First-principles data

formula	space group	system	functional	remark	atomic volume [Å^3/atom]	experiment
NaLiSe2	P3m1	P3m1 order with 50% unlike pairs	PET-OMat-S (machine-learned potential)	-	23.0	-
monoclinic Mo3CrN4	No. 12	ε_[0001] = +0.5%, uniaxial	DFT (PBEsol)	-	9.4	-
orthorhombic ordered Zr0.375Hf0.625Si	No. 25	2 GPa	r2SCAN meta-GGA	-	17.5	-
rhombohedral AuAg3In	No. 160	biaxial ε∥ = +1.5%, (0001) plane	PET-OMAD-S (machine-learned potential)	-	18.1	-
SrCaTiSnO6	I-4	-1% biaxial strain in the (100) plane	PET-OMat-S (machine-learned potential)	-	12.5	-
rhombohedral ordered ZnSe0.5Te0.5	No. 160	-	RPBE	-	27.5	-
hcp Cd	-	-	DFT (PBEsol)	doubtful: the k-mesh, or the interpolation on it, may be too coarse	20.7	volume = 21.59 Å³/atom (diffraction)
trigonal GaAl2BN4	No. 156	-	DFT (PBEsol)	-	9.6	-
tetragonal ordered Ag2Sb0.5As0.5	No. 99	ε_[100] = -1.5%, uniaxial	DFT (PBE)	-	20.4	-
monoclinic Ca3Ru2S7	No. 12	1 GPa	PET-MAD-S 1.6 (machine-learned potential)	-	20.5	-
orthorhombic AuAgGa4	No. 31	-	DFT (PBEsol)	-	17.6	-
tetragonal TiNbN2	No. 123	ε_[001] = +1.6%, uniaxial	SCAN	-	10.2	-
tetragonal AlScTa2O8	No. 82	-	DFT (PBE)	-	10.5	-
tetragonal Mg5Cd2O7	No. 139	-	revPBE+D3(BJ)	-	10.8	-
rhombohedral ordered Hf0.75Ti0.25N	No. 166	-	PET-MAD-S 1.6 (machine-learned potential)	-	11.1	-
orthorhombic Ti2NbN3	No. 47	-	r2SCAN meta-GGA	-	10.0	-
rhombohedral BiFeO3	No. 160	12 GPa	DFT (PBEsol)	-	10.6	BiFeO3 (R3c) at ambient pressure: volume = 12.40 Å³/atom (10 K, diffraction)
monoclinic Mn2SiWO7	No. 8	-	DFT (PBEsol)	-	12.5	-
AgAsS2	R-3	-2% biaxial strain in the (0001) plane	DFT (PBEsol)	-	20.5	unstrained AgAsS2 (R-3): volume = 21.44 Å³/atom (diffraction)
Ti2GeO6	C2	-	MACE-MPA-0+D3(BJ) (machine-learned potential)	-	16.6	-
CsCl-type YZn	-	-	r2SCAN meta-GGA	-	22.6	volume = 22.56 Å³/atom (diffraction)
trigonal InAl2Sb3	No. 156	4.5 GPa	DFT (PBEsol)	-	28.7	-
tetragonal ordered Hf0.5Ti0.5O2	No. 115	20 GPa	MACE-MPA-0 (machine-learned potential)	-	9.6	-
orthorhombic HfZrTi2Se8	No. 25	biaxial ε∥ = +2%, (001) plane	DFT (PBEsol)	-	24.1	-
monoclinic Ga4Al2P3As3	No. 6	-	DFT (PBEsol)	-	21.4	-
trigonal ordered GaSe0.5S0.5	No. 164	-	PBE+D3(BJ)	-	23.0	-
trigonal TiS2	No. 164	-	optB88-vdW	-	19.2	volume = 19.14 Å³/atom (diffraction)
orthorhombic ZrGeO4	No. 65	-	r2SCAN meta-GGA	-	11.1	ZrGeO4 (I41/a): volume = 10.41 Å³/atom (diffraction)
tetragonal YC2	No. 139	-	DFT (PBEsol)	-	10.7	-
orthorhombic Li5PS4Cl2	No. 38	-	r2SCAN meta-GGA	-	18.4	-
Tl2Cu2SnS4	Ibam	+1.2% biaxial strain in the (100) plane	DFT (PBEsol)	-	22.1	unstrained Tl2Cu2SnS4 (Ibam): volume = 22.58 Å³/atom (175 K, diffraction)
wurtzite InAs	No. 186	-	r2SCAN+D3(BJ)	-	28.1	InAs (F-43m): volume = 27.79 Å³/atom (diffraction)